{"formula": "V2PBr", "sg": "Amm2", "xc": "PET-OMat-S (machine-learned potential)", "remark": "doubtful", "volume per atom [Å³/atom]": 17.7}
{"formula": "ordered W0.5Mo0.5SSe", "sg": "R3m", "case": "at a pressure of 3 GPa", "xc": "PBE+D3(BJ)", "volume per atom [Å³/atom]": 17.6}
{"formula": "LaBiAl2O6 (lanthanum bismuth aluminum oxide)", "sg": "I-42m", "xc": "DFT (LDA)", "volume per atom [Å³/atom]": 10.5}
{"formula": "Sr", "sg": "Im-3m", "xc": "PET-OMAD-S (machine-learned potential)", "volume per atom [Å³/atom]": 51.1, "experiment": "Sr (Fm-3m): volume 56.32 Å³/atom (diffraction)"}
{"formula": "Fe2ZrSi2 (iron zirconium silicide)", "sg": "I4/mmm", "case": "biaxial ε∥ = -2.4%, (001) plane", "xc": "MACE-MPA-0 (machine-learned potential)", "volume per atom [Å³/atom]": 13.8}
{"formula": "Pb2SnTiO6 (lead tin titanium oxide)", "sg": "P4/mmm", "xc": "DFT (PBE)", "volume per atom [Å³/atom]": 13.2}
{"formula": "HfZrTaN3 (hafnium zirconium tantalum nitride)", "sg": "P3m1", "case": "at a pressure of 20 GPa", "xc": "DFT (PBE)", "volume per atom [Å³/atom]": 10.8}
{"formula": "cubic BaTiO3", "sg": "Pm-3m", "xc": "CHGNet 0.3.0 (machine-learned potential)", "volume per atom [Å³/atom]": 13.2, "experiment": "volume 12.86 Å³/atom (diffraction)"}
{"formula": "LuSi2NbO8", "sg": "I-4m2", "case": "+1.2% biaxial strain in the (100) plane", "xc": "MACE-MPA-0 (machine-learned potential)", "volume per atom [Å³/atom]": 11.4}
{"formula": "FeO (iron oxide)", "sg": "Fm-3m", "xc": "DFT (PBEsol)", "volume per atom [Å³/atom]": 9.5, "experiment": "volume 10.12 Å³/atom (298 K, diffraction)"}
{"formula": "ordered Hf0.25Ti0.75Se2", "sg": "Cm", "xc": "SevenNet-l3i5 (machine-learned potential)", "volume per atom [Å³/atom]": 24.3}
{"formula": "Ti3Cu2Ag intermetallic", "sg": "Pmmn", "xc": "DFT (LDA)", "volume per atom [Å³/atom]": 14.2}
{"formula": "ordered Ga0.5Al0.5N", "sg": "P3m1", "xc": "DFT (LDA)", "volume per atom [Å³/atom]": 10.7}
{"formula": "Ta2NbSi6 (tantalum niobium silicide)", "sg": "C222", "case": "biaxial ε∥ = -0.5%, (001) plane", "xc": "CHGNet 0.3.0 (machine-learned potential)", "volume per atom [Å³/atom]": 14.7}
{"formula": "ZnZrF6 (zinc zirconium fluoride)", "sg": "Fm-3m", "xc": "PW91", "volume per atom [Å³/atom]": 16.7}
{"formula": "ReCoCuPb intermetallic", "sg": "F-43m", "xc": "DFT (PBE)", "volume per atom [Å³/atom]": 15.3}